DFT results

According to r2SCAN+rVV10, FeCl2F in Immm has a calculated lowest direct bandgap of 0.93 eV.
According to hybrid DFT (HSE06), cadmium sulfate in Cmcm has a calculated lowest direct bandgap of 5.42 eV.
At the r2SCAN+D4 level, C2N2S2 in C2 shows a calculated lowest direct bandgap of 2.23 eV.
According to DFT (r2SCAN), FeAlO2(OH)2 in Pm has a calculated lowest direct bandgap of 1.93 eV.
According to DFT (r2SCAN), rutile-type palladium(II) fluoride has a calculated lowest direct bandgap of 1.45 eV.
At the DFT (PBE) level, La4Ag6O4Se5 in I4/mmm shows a calculated lowest direct bandgap of 0.34 eV.
According to r2SCAN+rVV10, Eu2(PO4)Cl in R3m has a calculated lowest direct bandgap of 1.06 eV.
At the hybrid DFT (HSE06) level, Li2MgGeO4 in P2/m shows a calculated lowest direct bandgap of 5.51 eV. In experiments on Li2MgGeO4 (orthorhombic Pmn2_1, Pmn21), the band gap is 5.47 eV (powder, 300 K, diffuse reflectance spectroscopy).
At the hybrid DFT (HSE06) level, K2ZnMnF6 in Fm-3m shows a calculated lowest direct bandgap of 4.57 eV.
At the hybrid DFT (HSE06) level, TlAuI2 in C2/m shows a calculated lowest direct bandgap of 3.56 eV, a ρ of 5.66 g/cm^3 and an energy relative to competing phases of 11 meV/atom.
At the hybrid DFT (HSE06) level, PaNTe in Pmmn shows a calculated lowest direct bandgap of 0.57 eV.
At the hybrid DFT (HSE06) level, Rb2K2AuSb in P-6m2 shows a calculated lowest direct bandgap of 1.33 eV.